Simulation summary

formula & symmetry & case & theory & remark & result & experiment \\
\hline
MnB$_2$ & P6/mmm & -3% biaxial strain in the (0001) plane & LDA & - & density of states within about 0.4 eV of the Fermi level 0.256 states/eV per atom; largest spin moment on one atom 2.316 μB & unstrained MnB2 (P6/mmm): ordered moment 2.6 μB (powder, for Mn, neutron diffraction) \\
TlIn & R-3m & - & PBEsol & - & density of states within about 0.4 eV of the Fermi level 0.539 states/eV per atom & - \\
Sr2Ag5Cd5 & P-6m2 & - & PBE & doubtful & density of states within about 0.4 eV of the Fermi level 0.485 states/eV per atom & - \\
TaNbN$_2$ & P-6m2 & - & PBEsol & - & density of states within about 0.4 eV of the Fermi level 0.095 states/eV per atom; energy relative to the Amm2 order with 58% unlike pairs -0.151 meV/atom & - \\
PbSi$_2$ & P3m1 & - & PBEsol & - & density of states within about 0.4 eV of the Fermi level 0.248 states/eV per atom & - \\
Ti2TaVO8 & Pmm2 & - & PBEsol & - & density of states within about 0.4 eV of the Fermi level 0.305 states/eV per atom; spin polarisation near the Fermi level 51.50 %; largest spin moment on one atom 1.302 μB & - \\
Ti$_4$CoAl$_7$ & Imm2 & - & PBE+rVV10L & - & density of states within about 0.4 eV of the Fermi level 0.627 states/eV per atom & - \\
Te$_2$MoO$_9$ & P4/mmm & - & revPBE & - & density of states within about 0.4 eV of the Fermi level 0.181 states/eV per atom & - \\
Co$_2$FeAl & Cmmm & Cmmm order with 50% unlike pairs & PBE & - & density of states within about 0.4 eV of the Fermi level 0.483 states/eV per atom; spin polarisation near the Fermi level -0.33 %; largest spin moment on one atom 2.736 μB & CoFe0.5Al0.5 (Pm-3m): ordered moment 2.68 μB (film, 10 nm, for Fe, 300 K, XMCD sum rules) \\
Co$_4$N & Pm-3m & no spin & vdW-DF-cx & - & density of states within about 0.4 eV of the Fermi level 2.263 states/eV per atom; energy relative to the ferromagnetic start 185.6 meV per Co atom & - \\
MgCuAl$_4$O$_8$ & F-43m & - & PBEsol & doubtful & density of states within about 0.4 eV of the Fermi level 0.239 states/eV per atom; spin polarisation near the Fermi level -77.07 % & - \\
NbWO4 & Pmn21 & +3% shear strain between [100] and [001] & PBE & - & density of states within about 0.4 eV of the Fermi level 0.416 states/eV per atom & - \\
Zr$_3$Al$_3$C$_5$ & P6$_3$/mmc & -4.5% biaxial strain in the (10-10) plane, other dimensions held & PBEsol & - & density of states within about 0.4 eV of the Fermi level 0.094 states/eV per atom; energy relative to the unstrained cell 86.09 meV/atom; mean in-plane stress, positive in tension -27.72 GPa & - \\
Co$_4$NiSi$_{10}$ & Immm & +1.6% biaxial strain in the (001) plane & LDA & - & density of states within about 0.4 eV of the Fermi level 0.307 states/eV per atom & - \\
TiMn$_2$ & P6$_3$/mmc & -1% biaxial strain in the (0001) plane & PBEsol & - & density of states within about 0.4 eV of the Fermi level 1.263 states/eV per atom; energy relative to the unstrained cell 2.884 meV/atom; mean in-plane stress, positive in tension -3.841 GPa & - \\
Sr$_5$Sb$_3$O$_{12}$ & P-1 & -1.6% uniaxial strain along [010] & PBE & - & density of states within about 0.4 eV of the Fermi level 0.094 states/eV per atom; energy relative to the unstrained cell 1.603 meV/atom; uniaxial stress, positive in tension -2.045 GPa & - \\